DFT results

Within PW91, ordered Ge<sub>0.875</sub>Si<sub>0.125</sub> (space group Amm2) is found to have an average volume per atom of 24 Å^3/atom.

Within HSE06@PBE, ordered RuGe<sub>0.75</sub>Si<sub>0.25</sub> (space group R3) ((0001) plane strained biaxially by +2%, remaining dimensions unchanged) (remark: doubtful: the step to a band edge, which was taken from another method's bands, may not hold here) is found to have a calculated minimum direct band gap of 0.295 eV.

Within vdW-DF2, Zn3Sb2O8 (space group C2/c) is found to have an electron effective mass of 0.29 m_e.

Ti<sub>5</sub>CoSb<sub>2</sub> (space group I4/mcm) was studied in PBE, where its largest on-site spin moment equals 0.000 μB.

Within PBEsol, HfTaN2 (space group C2/m) is found to have an average volume per atom of 11 Å^3/atom.

Within r2SCAN, ordered Ti<sub>0.5</sub>Zr<sub>0.5</sub>N (space group P-6m2) is found to have an average volume per atom of 11 Å^3/atom.

Within GFN1-xTB (tight binding), famatinite Ga<sub>0.75</sub>Al<sub>0.25</sub>As (uniaxial [100] strain of +3%) (remark: without LO-TO splitting) is found to have a highest-frequency Γ mode without LO–TO splitting of 313 cm-1.

CdHgSSe (space group R3m) was studied in PBEsol, where its lowest zone-center optical phonon frequency (negative if imaginary) equals 28.57 cm-1.

Sn<sub>2</sub>PtS<sub>3</sub>Se<sub>3</sub> (space group Cm) (under biaxial strain of +2.4% in the (001) plane) was studied in r2SCAN+rVV10, where its average volume per atom equals 24 Å^3/atom.

Within r2SCAN, KCuVN<sub>2</sub> (space group P-4m2) is found to have an average DOS within approximately ±0.2 eV of the Fermi level of 0.252 states/eV per atom, a spin polarization near E<sub>F</sub> of 96.21 % and a largest on-site spin moment of 1.105 μB.

A two-dimensional (2D) nanosheet of SnSiO<sub>3</sub> was studied in HSE06@PBE, where its E<sub>vac</sub> − E<sub>CBM</sub> equals 1.6 eV.

Au<sub>2</sub>SiS<sub>3</sub> (space group Cc) was studied in PBE, where its density ρ equals 5.298 g cm⁻³, its mean NN distance equals 2.215 Å, its unit-cell edge length a equals 7.140 Å, its lattice parameter b equals 15.09 Å, its cell length c equals 6.033 Å and its conventional unit-cell parameter β equals 91.39 °.

Within PET-MAD-S 1.6 (machine-learned potential), Tl<sub>3</sub>ClBr<sub>2</sub> (space group P-6m2) (under biaxial strain of +2.4% in the (0001) plane) is found to have a strain energy E<sub>s</sub> of 2.824 meV/atom and a mean biaxial stress (tension positive) of 0.514 GPa.

Measurements on unstrained Mg (hcp, P63/mmc) find a highest zone-centre phonon of 7.23 THz (290 K, Γ3+ mode, from force-constant fit to measured phonon data). Within PBE, α-Mg (under biaxial strain of +1.5% in the (10-10) plane) (remark: without LO-TO splitting) is found to have a highest-frequency Γ mode without LO–TO splitting of 232 cm-1.

Experimentally, BaSi2 (P6/mmm) has a volume of 26.87 Å³/atom (diffraction). BaSi<sub>2</sub> (space group P6/mmm) was studied in PBEsol, where its average volume per atom equals 24 Å^3/atom.

Experiment gives LaCuOSe (P4/nmm) a band gap of 2.8 eV (powder, diffuse reflectance absorption edge). LaCuOSe (space group P4/nmm) was studied in GW (G0W0@PBE), where its calculated VBM–CBM gap equals 2.3 eV.